As1 Cl1 Li6 O5 (space group #216) (+0.75% biaxial strain in the (001) plane) was studied in AM05, where its calculated Eg (direct) equals 3.802 eV.
Within PBE0@PBE, cubic perovskite cesium calcium fluoride (space group #221) is found to have a calculated Eg (direct) of 10.06 eV.
Cd5 Hg1 Se5 Te1 (space group #8) was studied in HSE06@PBE, where its calculated Eg (direct) equals 0.943 eV.
wurtzite boron nitride (-2.4% biaxial strain in the (0001) plane) was studied in GW (G0W0@PBE), where its calculated Eg (direct) equals 9.989 eV. When BN (hexagonal (layered), P63/mmc) is measured, the smallest direct gap is 6.42 eV (film, 300 K, photocurrent excitation spectroscopy).